{"compound": "orthorhombic CSi5", "space_group": "Imm2, #44", "method": "WC", "remark": "doubtful: it includes the strain energy of another functional's geometry", "formation energy [eV per atom]": 0.12}
{"compound": "ordered In0.5Ga0.5Se", "system": "two-dimensional crystal", "method": "PBE", "in-plane ⟨Y2D⟩ [N/m]": 53.56}
{"compound": "wurtzite GaP", "space_group": "P63mc", "method": "PBEsol", "stiffness matrix element C33 [GPa]": 184.9, "stiffness matrix element C44 [GPa]": 40.19, "νH": 0.261, "theoretical Vickers hardness (Hv, empirical model) [GPa]": 7.466, "polycrystalline longitudinal elastic wave velocity vl [km/s]": 6.137, "polycrystalline shear wave velocity [km/s]": 3.491, "experimental value": "GaP (F-43m): Poisson's ratio = 0.244 (isotropic average of measured elastic constants), longitudinal speed of sound = 6.3 km/s, transverse speed of sound = 3.75 km/s; GaP (zincblende, F-43m): Knoop hardness = 964 kgf/mm²"}
{"compound": "trigonal ordered Hf0.5Zr0.5Se2", "space_group": "P-3m1, #164", "method": "LDA", "volume per atom [Å^3/atom]": 23.3}
{"compound": "monoclinic Ge3Si3C", "space_group": "Cm, #8", "system": "+2% uniaxial strain along [001]", "method": "LDA", "average DOS within approximately ±0.4 eV of the Fermi level [states/eV per atom]": 0.077}
{"compound": "Cd4Al6O12S", "space_group": "I-43m", "system": "-3% uniaxial strain along [111], other dimensions held", "method": "PBE", "average distance from each atom to its closest neighbor [Å]": 1.870, "shortest O nearest-neighbour distance [Å]": 1.757, "maximum first-shell O–neighbour separation r_max [Å]": 1.765}
{"compound": "trigonal ordered HgS0.5Te0.5", "space_group": "P3m1, #156", "system": "on the lattice of Cd2STe", "method": "PET-MAD-S 1.6+D3(BJ) (machine-learned potential)", "B0 [GPa]": 53}
{"compound": "rhombohedral AuPd", "space_group": "R-3m, #166", "system": "+0.8% biaxial strain in the (0001) plane", "method": "r2SCAN", "average DOS within approximately ±0.2 eV of the Fermi level [states/eV per atom]": 0.581, "average electron speed at the Fermi level [10⁵ m/s]": 5.377, "strain energy per atom [meV/atom]": 1.493, "average in-plane stress (σxx + σyy)/2 (tensile > 0) [GPa]": 1.800}